When Ba3SrZn2S6 (Cm) is calculated with HSE, the computed VBM–CBM gap is 3.03 eV.
We ran DD-r2SCANH on AlNbO4 (Cmmm) (+1% biaxial strain in the (100) plane) and found that its computed VBM–CBM gap is 3.71 eV.
When Mg3ZnO4 (Cmmm) (at 6 GPa) is calculated with GGA-PBEsol, the computed VBM–CBM gap is 3.56 eV.
When V2PtSi2 (Immm) is calculated with r2SCAN+rVV10, the computed VBM–CBM gap is 0.00 eV.
We ran HSE on magnesium cyanamide (MgCN2) (I-42d) and found that its computed VBM–CBM gap is 5.46 eV.
We ran r2SCAN+rVV10+SOC on CaMgTl2Cl6 (R-3) and found that its computed VBM–CBM gap is 4.37 eV.
Experiment gives unstrained BN (hexagonal, P63/mmc) a band gap of 5.96 eV. We ran GW (G0W0 from HSE06) on hexagonal boron nitride ([0001], [1-100] shear strain component = +1.5%) and found that its computed VBM–CBM gap is 6.45 eV.
When Ca2CdCuGa6 (C222) is calculated with PBEsol+D3(BJ), the computed VBM–CBM gap is 0.00 eV.
We ran HSE on GeSi4C5 (R3m) and found that its computed VBM–CBM gap is 2.04 eV.
We ran LDA (VWN) on Ni6Zn2C (Fm-3m) and found that its computed VBM–CBM gap is 0.00 eV.
In the lab, unstrained CuCNS (beta, hexagonal (rhombohedral), R3m) shows a band gap of 3.6 eV (powder, UV-visible absorption). We ran optPBE-vdW on 3R beta-CuCNS (R3m) (ε_[11-20] = +1%, uniaxial) and found that its computed VBM–CBM gap is 2.24 eV.
We ran vdW-DF3-opt1 on SnSiGe2 (C2/m) (remark: doubtful: the gap is so narrow that the bands may be crossed or inverted) and found that its computed VBM–CBM gap is 0.07 eV.
When LaAg3Al2 (Cmmm) is calculated with HISS+SOC, the computed VBM–CBM gap is 0.00 eV.
We ran HSE on ScCu3 (P63/mmc) (on the lattice of ScRh3) and found that its computed VBM–CBM gap is 0.00 eV.
When unstrained Co2Si (Pnma) is measured, the band gap is 0 eV (metallic, no gap). When dicobalt silicide (Co2Si) (Fm-3m) (-1% isotropic strain within the (001) plane) is calculated with OFR2, the computed VBM–CBM gap is 0.00 eV.
We ran TM on B4PAsSb2 (I-42m) (+1.5% isotropic strain within the (001) plane) and found that its computed VBM–CBM gap is 0.54 eV.
We ran LDA on Ir2Rh (Immm) (on the lattice of Ir2Ni) and found that its computed VBM–CBM gap is 0.00 eV.
When SrLaAu4 (Cmmm) is calculated with HSE, the computed VBM–CBM gap is 0.00 eV.
When Sn3TeSe5 (R3) (+1.5% biaxial strain in the (0001) plane, other dimensions held) is calculated with DD-r2SCANH, the computed VBM–CBM gap is 0.98 eV.
We ran TM on MgHg3Te4 (P3m1) (remark: doubtful: the gap is so narrow that the bands may be crossed or inverted) and found that its computed VBM–CBM gap is 0.05 eV.
As measured, ZrGe (Pnma) has a band gap of 0 eV (metallic, no gap). We ran HISS on zirconium monogermanide (ZrGe) (Pnma) and found that its computed VBM–CBM gap is 0.00 eV.
When Ag2PbSe2Te (Cmc2_1) is calculated with HSE, the computed VBM–CBM gap is 0.00 eV.
We ran HSE on Al3PAsSb (Imm2) and found that its computed VBM–CBM gap is 1.72 eV.
We ran RS-DDH on In2PSb (I-42d) and found that its computed VBM–CBM gap is 0.46 eV.
When BeSe2 (Pa-3) is calculated with HSE, the computed VBM–CBM gap is 1.66 eV.
We ran HSE on Ga3AlP4 (R3m) (ε_[0001] = -1.6%, uniaxial) and found that its computed VBM–CBM gap is 2.11 eV.
When MgHgSe2 (I-42d) (under uniaxial strain of +2% in the [001] direction, other dimensions fixed) is calculated with HSE, the computed VBM–CBM gap is 1.59 eV.
We ran HSE on Ni6AlAs (P4/mmm) and found that its computed VBM–CBM gap is 0.00 eV.
We ran GW (G0W0 from HSE06) on Al2Se5 (I4/m) (+1% uniaxial strain along [100]) and found that its computed VBM–CBM gap is 2.76 eV.
We ran HSE on TiZnBi (I4/mmm) ([110], [001] shear strain component = +1.8%) and found that its computed VBM–CBM gap is 0.00 eV.
When Rb3KSe2 (P-4m2) (same cell size and shape as Rb3KS2) is calculated with HSE, the computed VBM–CBM gap is 2.90 eV.
Measurements on unstrained BeSe (F-43m) find a band gap of 4.0 eV. We ran TASK on wurtzite beryllium selenide ([1-100], [11-20] shear strain component = +4.5%) and found that its computed VBM–CBM gap is 4.29 eV.